Simulation summary

formula  space group  system  functional  remark  result  lab value
TiAu2 intermetallic  I4/mmm  -  DFT-PBEsol  -  net magnetic moment μ 0.10 μB per atom  -
AgCuSn2 intermetallic  P4mm  -  DFT (LDA)  doubtful  average Fermi velocity 8.686 10⁵ m/s  -
WRuIrCo intermetallic  Pmmm  [100] axis strained uniaxially by +1.5%  DFT-PBE  -  average DOS within approximately ±0.2 eV of the Fermi level 0.526 states/eV per atom; average Fermi velocity 4.707 10⁵ m/s  -
yttrium scandium indium nitride YSc2InN4  R-3m  [0001] axis strained uniaxially by -2.4%  DFT-PBEsol  -  harmonic average of the effective mass of holes over crystal directions 0.558 m_0; E(ε) − E(0) 7.399 meV per atom; σ_uniaxial (tensile > 0) -7.773 GPa  -
tungsten hafnium tin sulfide WHf2SnS8  C2/m  -  TPSS  -  average DOS within approximately ±0.4 eV of the Fermi level 0.323 states/eV per atom  -
SnSiO4  Pmn21  -  DFT-PBE  -  average volume per atom 10.2 Å³ per atom  -
Ba2BiSbO6  Fm-3m  +2.4% biaxial strain in the (001) plane, other dimensions held  PBEsol+D3  -  electron effective mass 0.29 m_0  -
barium strontium hafnium oxide BaSr2Hf3O9  P4/mmm  -  DFT-PBEsol  -  modulus of rigidity (Hill average) 105.9 GPa; Hill-averaged Young's modulus 264.5 GPa; single-crystal elastic constant C11 366.6 GPa; single-crystal elastic constant C12 80.36 GPa; single-crystal elastic constant C13 78.94 GPa  -
barium lead hafnium oxide BaPbHf2O6  P4/mmm  -  DFT-r2SCAN  -  electron effective mass 0.81 m_0  -
SnSiGeO6  P1  -  DFT-PBEsol  -  calculated Eg 2.94 eV  -
TiRu3Al6 intermetallic  Amm2  5 GPa  rev-vdW-DF2  -  average DOS within approximately ±0.2 eV of the Fermi level 0.406 states/eV per atom  -
LaYAl2O6  I-42m  +1.6% uniaxial strain along [100]  DFT-PBEsol  -  E(ε) − E(0) 2.390 meV per atom; σ_uniaxial (tensile > 0) 4.604 GPa  -
lead hafnium tin oxide Pb2HfSnO6  P4mm  with the lattice vectors of Pb2TiSnO6  RPBE  -  calculated Eg 2.59 eV  -
cubic perovskite MgAgF3  Pm-3m  -  DFT (LDA)  -  Poisson's ratio νH in the Hill approximation 0.311; isotropic aggregate VP 5.723 km s⁻¹; polycrystalline shear wave velocity 2.999 km s⁻¹; Debye characteristic temperature from elastic data 445.3 K  -
barium calcium cadmium silicide BaCaCd2Si2  Pmm2  -  DFT-PBEsol  doubtful  lattice parameter b 4.629 Å; unit-cell edge length c 7.699 Å; Cd-site bond length averaged over the 3 nearest neighbours 2.570 Å  -
cesium mercury fluoride Cs2HgF4  I4/mmm  +1.5% (001) biaxial strain  WC  -  average volume per atom 22.6 Å³ per atom  -
sodium oxide Na2O  Pn-3m  with the lattice vectors of Ag2O  DFT-PBEsol  -  single-crystal elastic constant C11 48.72 GPa; single-crystal elastic constant C12 69.85 GPa; single-crystal elastic constant C44 6.80 GPa  -
chromium iron oxide Cr3FeO6  R3  -3% (0001) biaxial strain  MACE-MPA-0 (machine-learned potential)  -  E(ε) − E(0) 15.96 meV per atom; mean in-plane stress σ∥ (positive = tensile) -9.295 GPa  -
α-Li2O  -  8 GPa  DFT-r2SCAN  -  calculated Eg 5.87 eV  Li2O (Fm-3m) at ambient pressure: band gap = 8.0 eV
WC-type CrC  -  -  PW91  -  average volume per atom 8.3 Å³ per atom  -
iron nickel oxide Fe5NiO8  R-3m  +1.5% (10-10) biaxial strain, out-of-plane dimension fixed  DFT-PBE  not the ground state; doubtful  net magnetic moment μ 0.71 μB per atom  -
Sn3S5Se  P3m1  -  PET-OMat-S+D3(BJ) (machine-learned potential)  -  bulk modulus 37 GPa  -
Bi-IV  Cmce  -1% (001) biaxial strain  DFT-PBE  -  average DOS within approximately ±0.2 eV of the Fermi level 0.577 states/eV per atom; E(ε) − E(0) 1.692 meV per atom; mean in-plane stress σ∥ (positive = tensile) -0.684 GPa  -
yttrium gallium aluminum carbide Y6GaAlC2  P4/mmm  -  DFT-PBEsol  -  average volume per atom 22.4 Å³ per atom  -
lithium nitride Li3N  P6/mmm  -3% (10-10) biaxial strain  PET-MAD-S 1.6 (machine-learned potential)  -  average volume per atom 10.4 Å³ per atom  unstrained Li3N (P6/mmm): volume = 11.36 Å³/atom (diffraction)
WC-type MoN  P-6m2  -  DFT (LDA)  -  average volume per atom 9.8 Å³ per atom  MoN (P63mc): volume = 10.01 Å³/atom (diffraction)
ScPS4  I-4  -  DFT-PBEsol  doubtful: the cell is unstable against strain in DFT  single-crystal elastic constant C11 59.59 GPa; single-crystal elastic constant C12 15.54 GPa; single-crystal elastic constant C13 15.70 GPa; single-crystal elastic constant C33 28.29 GPa; single-crystal elastic constant C44 18.07 GPa  -
layered LiTiO2  R-3m  -  DFT-PBEsol  -  average volume per atom 8.9 Å³ per atom  -
strontium chromium nitride Sr3CrN3  P63/m  [0001] axis strained uniaxially by +3%  DFT-PBE  -  average volume per atom 20.1 Å³ per atom  -
B2 RuNb  Pm-3m  -  DFT-PBEsol  doubtful: the cell is unstable against strain in DFT  single-crystal elastic constant C11 154.4 GPa; single-crystal elastic constant C12 303.8 GPa; single-crystal elastic constant C44 77.78 GPa  -
Ge2BiSb3Te8  -  sheet, +0.75% biaxial strain in its plane  PBE0@PBE  doubtful  EA 3.92 eV  -
cadmium mercury selenide Cd3HgSe4  Pm  -  DFT-r2SCAN  -  calculated Eg 0.63 eV  -